{"formula": "NaAgBr2", "sg": "#166", "xc": "HSE12s", "theoretical Eg (direct) [eV]": 3.874}
{"formula": "rock-salt InAs", "sg": "Fm-3m", "xc": "HSE06", "mean atomic volume [A^3/atom]": 22.9, "experiment": "InAs (F-43m): volume 27.79 Å³/atom (diffraction)"}
{"formula": "VPtS2Se2", "sg": "#156", "xc": "r²SCAN+D3(BJ)+SOC", "total magnetic moment per atom [Bohr magnetons per atom]": 0.18}
{"formula": "PdAg2I6", "sg": "P-31m", "xc": "WC", "C44 [GPa]": 6.74, "νH": 0.429, "vL (polycrystal) [km/s]": 2.915, "vt (polycrystal) [km/s]": 1.024, "θD from elastic constants [K]": 110.6}